Simulation summary

compound & symmetry & system & expt. & theory & remark & result \\
\hline
Hf3ZrSe8 & - & nanosheet & - & revPBE & - & ionization energy 5.71 eV \\
Pt2GeSi & Pmc21 & (010)-oriented surface, 6.1-Å-thick slab & - & AM05 & - & work function Φ 4.96 eV \\
CdZn2S2Se & P3m1 & neutral S-site vacancy (next to 1 Cd and 3 Zn), 24-site supercell & - & DFT (PBEsol) & - & calculated largest energy gap near the Fermi level 1.162 eV; calculated energy separation between the highest filled and lowest empty states 1.162 eV \\
Bi4PO4Cl & C2/m & - & - & vdW-DF-C09 & doubtful: the gap is so narrow that the bands may be inverted & m_h* (harmonic average over directions) 0.327 m_e \\
cubic titanium carbide & - & neutral Ti-site vacancy, 32-site supercell & - & WC & - & density of states within about 0.4 eV of the Fermi energy 0.251 states/eV per atom \\
Si5C4Ge & Imm2 & - & - & MACE-MPA-0 (machine-learned potential) & - & Voigt–Reuss–Hill shear modulus 96.24 GPa; modulus of elasticity (Hill average) 244.6 GPa; Poisson's ratio (Hill) 0.271; calculated Vickers hardness (empirical relation) 14.53 GPa \\
titanium dioxide(B) & - & (100)-oriented surface, 11.7-Å-thick slab & TiO2 (anatase, I41/amd): ionisation energy = 7.3 eV (valence band maximum relative to vacuum) & DFT (PBEsol) & - & ionization energy 7.55 eV \\
wurtzite zinc telluride & - & neutral Te-site vacancy, 36-atom supercell at +1% (0001) epitaxial strain & ZnTe (P63mc): band gap = 2.3 eV (nanostructure, micro-photoluminescence of single nanowires at room temperature) & HSE06@PBE & - & calculated largest energy gap near the Fermi level 2.098 eV; calculated energy separation between the highest filled and lowest empty states 2.098 eV \\
Hf2Ti2CN & Pm & - & - & DFT (LDA) & - & density of states within about 0.4 eV of the Fermi energy 0.583 states/eV per atom \\
Ga2Al2SiO8 & C2/m & neutral O-site vacancy (next to 1 Al and 3 Ga), 39-atom cell, chemical potentials of the pure elements & - & DFT (PBEsol) & - & defect formation energy 5.80 eV \\
rock-salt yttrium nitride & - & neutral Li in an interstitial position, 32-site supercell & - & AM05 & doubtful & cell spin magnetic moment 0.002 μB; max. atomic spin moment m_s 0.000 μB \\
In5PAs4 & Cm & neutral In-site vacancy (site 2 of 5), 30-atom cell, chemical potentials of the pure elements & - & DFT (r2SCAN) & doubtful & defect formation energy 3.80 eV \\
ScZnInO4 & R3m & (11-20) surface, 8.5 Å film & - & hybrid DFT (HSE06) & - & EA 2.87 eV \\
PtCuAl4 & R-3m & - & - & DFT (PBEsol) & without LO-TO splitting & maximum zone-center phonon frequency (no LO-TO splitting) 299 cm-1 \\
ZrTiS6 & - & nanosheet & - & DFT (LDA) & - & electron band mass 0.58 m_e \\
sodium niobate (NaNbO3) & C2/c & - & NaNbO3 (rhombic, Pbcm): formation enthalpy = -1325 kJ/mol (298 K) & SCAN & doubtful: it includes the strain energy of another functional's geometry & formation energy -2.62 eV per atom \\
Nb3HfO8 & Immm & N atom occupying an O lattice site (site 3 of 5), on 1 of 16 sublattice sites & - & DFT (r2SCAN) & - & lattice constant a 6.917 Å; unit-cell edge length b 6.883 Å; c lattice constant 12.15 Å; average distance from the dopant site to its 3 nearest neighbors 2.055 Å; relative change in volume per atom 0.120 % \\
Pd3In2PCl & R3m & - & - & DFT (PBEsol) & - & density of states within about 0.4 eV of the Fermi energy 0.398 states/eV per atom \\
K2PtC2 & P-3m1 & (11-20)-oriented surface, 10.2-Å-thick slab & - & DFT (PBEsol) & - & specific surface energy 0.36 J/m^2 \\
Sc3Y2InAl3N9 & P31m & - & - & PET-OMAD-S (machine-learned potential) & - & Voigt–Reuss–Hill shear modulus 126.1 GPa; modulus of elasticity (Hill average) 312.7 GPa; highest phonon frequency at q = 0 for the cell used in the calculation 667.2 cm-1; ΔH_mix relative to ScInAlN3 (P3m1) and ScYAlN3 (P3m1) -14.99 meV atom⁻¹; Poisson's ratio (Hill) 0.240; polycrystalline P-wave velocity 8.324 km/s \\
Co3Al4 & C2/m & - & - & DFT (PBEsol) & - & average volume per atom 13.8 Å^3/atom \\
wurtzite zinc selenide & P63mc & (10-10)-oriented surface, 6.9-Å-thick slab & ZnSe (F-43m): surface energy = 0.6 J/m² ((110) face, fracture energy, fracture experiments) & DFT (LDA) & doubtful: it includes the strain energy of another functional's geometry & specific surface energy 0.46 J/m^2 \\
dicalcium stannide (Ca2Sn) & Pnma & (001)-oriented surface, 4.8-Å-thick slab & - & rev-vdW-DF2 & - & work function Φ 2.36 eV \\
vacancy-ordered double perovskite rubidium hexabromotellurate & Fm-3m & K atom occupying a Rb lattice site, on 1 of 8 sublattice sites & - & DFT (PBE) & - & substitutional energy 0.19 eV \\
Ti2W2Cu & Cm & neutral Cu-site vacancy, 25-atom cell, chemical potentials of the pure elements & - & DFT (r2SCAN) & doubtful: it includes the strain energy of another functional's geometry & defect formation energy 1.63 eV \\
In2AlAs2Sb & Imm2 & (100) surface, 4.3 Å film & - & PW91 & - & EA 3.81 eV \\
NiCo2SiGe & P-6m2 & (11-20)-oriented surface, 7.6-Å-thick slab & - & DFT (PBEsol) & - & density of states within about 0.2 eV of the Fermi energy 1.101 states/eV per atom \\
Ga2AlAs3 & Imm2 & (010)-oriented surface, 12.1-Å-thick slab & - & DFT (PBEsol) & - & mean NN distance 2.448 Å; geometric slab thickness excluding atomic radii 10.53 Å; closest atom–atom distance 2.434 Å \\
SiWO4 & Cmmm & - & - & DFT (r2SCAN) & - & calculated bandgap energy 0.00 eV \\
Sb4Se5S & - & sheet & - & DFT (PBEsol) & - & calculated bandgap energy 1.00 eV \\
SrGa2H2 & P-3m1 & - & - & MS2 & - & density of states within about 0.2 eV of the Fermi energy 0.049 states/eV per atom \\
SnSi2CGe2 & Imm2 & - & - & MACE-MPA-0 (machine-learned potential) & doubtful: it relaxed to a cell whose proportions differ from the given one's by over 8% & average volume per atom 19.4 Å^3/atom \\